Task: estimate the GGA-PBE result for HfZr2Ti2N5 (C2/m) (+2% biaxial strain in the (001) plane).
Answer: maximum distance from N to its first-shell neighbors 2.311 angstrom and strain component in the direction normal to (001) -1.222 %

Q: What does GFN1-xTB (tight binding) give for ordered In0.5Ga0.5N (#115) (+1% axial strain in the [100] direction)?
A: The strain energy is 0.502 meV atom⁻¹ and the σ_uniaxial (tensile > 0) is 1.079 GPa.

Task: estimate the PET-OMat-S (machine-learned potential) result for Ni3Ru (#166).
Answer: mean atomic volume 11.7 Å³/atom

Q: What does GGA-PBE give for SnSi3 (R3m) (on the lattice of GeSi3) (remark: without LO-TO splitting)?
A: The maximum zone-center phonon frequency (no LO-TO splitting) is 521 cm^-1.

Task: estimate the GGA-PBEsol result for α-SrSi2.
Answer: mean atomic volume 22.8 Å³/atom
In experiments on it, the volume is 23.26 Å³/atom (diffraction).

Q: What does GLLB-SC give for chalcopyrite LiGaTe2 (I-42d)?
A: The orientationally averaged effective hole mass (harmonic average) is 0.378 m₀.

Q: What does GGA-PBE give for ordered Ti0.5Zr0.5C (#123)?
A: The elastic Debye temperature θ_D is 775.0 K.

Q: What does GGA-PBE give for a 2D form of VS2 (isotropic in-plane strain of +1%) (remark: without LO-TO splitting)?
A: The maximum zone-center phonon frequency (no LO-TO splitting) is 418 cm^-1.